First-principles data

| crystal | symmetry | theory | incompressibility [GPa] | measured |
|---|---|---|---|---|
| CaSc<sub>2</sub>Rh<sub>3</sub> | #123 | HSE12s | 114 | - |
| Ca<sub>2</sub>In<sub>4</sub>Si<sub>3</sub>Ge | #8 | PET-MAD-S 1.6 (machine-learned potential) | 53 | - |
| delafossite copper(I) gallium oxide | #166 | GGA-PBEsol | 167 | bulk modulus = 202 GPa (delafossite, powder) |
| NaCaAlH<sub>6</sub> | #216 | GGA-PBEsol | 40 | - |